Calculated properties

When rock-salt OY is calculated with anisotropic Eliashberg theory in PBEsol, the anisotropic Eliashberg Tc is 13.9 K.
When YCu2 (Imma) is calculated with anisotropic Eliashberg theory in PBEsol, the anisotropic Eliashberg Tc is 0.1 K.
When LaHg2 (P6/mmm) is calculated with anisotropic Eliashberg theory in PBEsol, the anisotropic Eliashberg Tc is 2.4 K.
We ran anisotropic Eliashberg theory in PBEsol on Ca2InN (Cmcm) and found that its anisotropic Eliashberg Tc is 2.3 K. In the lab, Ca2InN (Cmcm) shows a superconducting temperature of 0.6 K (from the heat capacity's jump, on a polycrystal).
When Ru2Sc (P6_3/mmc) is calculated with anisotropic Eliashberg theory in PBEsol, the anisotropic Eliashberg Tc is 7.6 K. Experiment gives it a superconducting temperature of 1.67 K (C14).
We ran anisotropic Eliashberg theory in PBEsol on La3OsSi2 (Pnma) and found that its anisotropic Eliashberg Tc is 8.1 K.
We ran anisotropic Eliashberg theory in PBEsol on C5Ti2V3 (C2/m) and found that its anisotropic Eliashberg Tc is 7.3 K.
When Ba3GaZn (Cmcm) is calculated with anisotropic Eliashberg theory in PBEsol, the anisotropic Eliashberg Tc is 0.0 K.
We ran anisotropic Eliashberg theory in PBEsol on AsS4Y5 (I4/m) and found that its anisotropic Eliashberg Tc is 1.0 K.
When Nb4Si5V2 (Ibam) is calculated with anisotropic Eliashberg theory in PBEsol, the anisotropic Eliashberg Tc is 3.5 K.
We ran anisotropic Eliashberg theory in PBEsol on C2TiV (R-3m) and found that its anisotropic Eliashberg Tc is 3.2 K.
When Y3AsSe2 (Immm) is calculated with anisotropic Eliashberg theory in PBEsol, the anisotropic Eliashberg Tc is 0.2 K.
When In5Mg6Sr3 (Immm) is calculated with anisotropic Eliashberg theory in PBEsol, the anisotropic Eliashberg Tc is 0.6 K.
When La2Pt8As (Amm2) is calculated with anisotropic Eliashberg theory in PBEsol, the anisotropic Eliashberg Tc is 0.0 K.
When L12 InZr3 is calculated with anisotropic Eliashberg theory in PBEsol, the anisotropic Eliashberg Tc is 0.2 K.